formula & symmetry & case & theory & remark & result & experiment \\
\hline
rhombohedral In₈PAs₆Sb & R3m, No. 160 & - & PET-OMat-S (machine-learned potential) & - & second-order elastic constant C44 21.57 GPa; Poisson's ratio from the Hill-averaged bulk and shear moduli 0.279; empirically predicted hardness HV 3.687 GPa; longitudinal wave velocity of the polycrystalline aggregate 3.898 km/s; transverse wave speed cT in a polycrystalline solid 2.157 km/s; Debye characteristic temperature from elastic data 230.1 K & - \\
cubic SiSn & I2₁3, No. 199 & - & BLYP & - & electronic density of states near the Fermi level (within about 0.4 eV) 0.386 states/eV per atom & - \\
RbICl & Cm & - & HISS & - & calculated Eg^dir 3.538 eV & - \\
hexagonal Y₃Pt₂CuAl₃ & P-62m, No. 189 & - & LDA & doubtful: it includes the strain energy of another functional's geometry & ΔHf -0.9 eV atom⁻¹ & - \\
monoclinic NaO₃ (sodium ozonide) & P2₁, No. 4 & at 10 GPa & AM05 & doubtful: the cells may differ in a second way, such as a distortion that only some of them made, so their differences needn't come from the stated change & V/N 10 Å3/atom & NaO3 (Imm2) at ambient pressure: volume 13.33 Å³/atom (diffraction) \\
Sc3Bi2 & R-3m & - & r2SCAN & without LO-TO splitting & highest Γ-point phonon frequency 257 cm^-1 & - \\
monoclinic Ba₂SnGeO₆ & P2₁, No. 4 & - & PBEsol & - & calculated VBM–CBM gap 2.7 eV & - \\
trigonal MnSnTaS₆ & P3m1, No. 156 & - & HSE06 & - & calculated VBM–CBM gap 0.0 eV & - \\
Na2BiIO6 & Fm-3m & - & PBEsol & doubtful: two programs disagree under PBEsol & harmonic average of the effective mass of holes over crystal directions 0.587 m_e & - \\
AgCdPO4 & I-4 & - & PBEsol & - & Hill shear modulus 9.41 GPa; E_VRH 26.92 GPa; second-order elastic constant C11 93.32 GPa; second-order elastic constant C12 77.91 GPa; second-order elastic constant C13 64.22 GPa & - \\
tetragonal Sc₂ZrGaN & P4/mmm, No. 123 & - & MACE-MPA-0 (machine-learned potential) & - & minimum optical phonon frequency ω_min at the Γ point (imaginary modes negative) 118.4 cm^-1 & - \\
monoclinic GaAlIn₂Sb₄ & Cm, No. 8 & - & rVV10 & - & calculated VBM–CBM gap 0.0 eV & - \\